{"compound": "MgAg5", "space_group": "Amm2", "method": "r2SCAN", "cell volume per atom [Å3/atom]": 17.4}
{"compound": "ordered InP₀.₅As₀.₅", "space_group": "Pca2₁", "method": "PBEsol", "cell volume per atom [Å3/atom]": 24.2}
{"compound": "SrRuFeO₆", "space_group": "P312", "method": "HSE06", "cell volume per atom [Å3/atom]": 13.0}
{"compound": "MgCdHg₄Zn₂Te₈", "space_group": "Cm", "method": "PET-MAD-S 1.6 (machine-learned potential)", "cell volume per atom [Å3/atom]": 33.5}
{"compound": "KIO₂F₂ (potassium difluorodioxoiodate)", "space_group": "Pca2₁", "method": "HSE06", "cell volume per atom [Å3/atom]": 18.3, "measured": "volume = 17.53 Å³/atom (diffraction)"}
{"compound": "Hf3ScZn2Al6", "space_group": "R3m", "method": "PBEsol", "cell volume per atom [Å3/atom]": 16.8}
{"compound": "PtSe₂ (platinum(IV) selenide)", "space_group": "Pa3̄", "method": "r2SCAN", "cell volume per atom [Å3/atom]": 19.7, "measured": "PtSe2 (P-3m1): volume = 20.18 Å³/atom (diffraction)"}
{"compound": "ordered PuAs₀.₅P₀.₅", "space_group": "P4/mmm", "method": "BEEF-vdW", "cell volume per atom [Å3/atom]": 24.6}
{"compound": "Cr₂Fe₅", "space_group": "I4/mmm", "method": "MACE-MPA-0 (machine-learned potential)", "cell volume per atom [Å3/atom]": 11.8}
{"compound": "BaCu₂In", "space_group": "P6₃/mmc", "method": "LDA", "cell volume per atom [Å3/atom]": 23.5}
{"compound": "MgSn₃O₄", "space_group": "I4mm", "method": "PET-OMat-S+D3(BJ) (machine-learned potential)", "cell volume per atom [Å3/atom]": 17.1}
{"compound": "MgCd₂Y₃Cu₃", "space_group": "Amm2", "method": "OFR2", "cell volume per atom [Å3/atom]": 20.3}
{"compound": "Cs₂H₂SSe", "space_group": "P1̄", "method": "MS-B86bl", "cell volume per atom [Å3/atom]": 37.3}
{"compound": "Zr₂TiSe₃Te₃", "space_group": "Cm", "method": "rVV10", "cell volume per atom [Å3/atom]": 27.9}
{"compound": "CdZn3Se3Te", "space_group": "Imm2", "method": "Stillinger-Weber (force field)", "cell volume per atom [Å3/atom]": 25.4}
{"compound": "AuGa2", "space_group": "Fm-3m", "method": "r2SCAN", "cell volume per atom [Å3/atom]": 18.9, "measured": "volume = 18.57 Å³/atom (diffraction)"}
{"compound": "K2NiF4-type dicalcium germanate", "space_group": "I4/mmm", "method": "rigid-ion Morse (force field)", "cell volume per atom [Å3/atom]": 11.7, "measured": "Ca2GeO4 (Pnma): volume = 14.46 Å³/atom (295 K, diffraction)"}
{"compound": "Zr₃Pt₄Si₄", "space_group": "Immm", "method": "SCAN+rVV10", "cell volume per atom [Å3/atom]": 15.8}
{"compound": "Sc₄Sb₂PS", "space_group": "Cmmm", "method": "r2SCAN", "cell volume per atom [Å3/atom]": 22.1}
{"compound": "Cu₂PSe₄", "space_group": "I4̄2m", "method": "SevenNet-l3i5 (machine-learned potential)", "cell volume per atom [Å3/atom]": 23.7}
{"compound": "RhIn₂", "space_group": "P6̄2m", "method": "PBEsol", "cell volume per atom [Å3/atom]": 18.8}
{"compound": "GeSeTe", "space_group": "P3m1", "method": "LDA", "cell volume per atom [Å3/atom]": 23.1}
{"compound": "Pb₄Cd₃Te₂SSe₄", "space_group": "Cm", "method": "r2SCAN", "cell volume per atom [Å3/atom]": 28.7}
{"compound": "La₄Cs₄SeS₃Te₄", "space_group": "R3m", "method": "r2SCAN", "cell volume per atom [Å3/atom]": 38.5}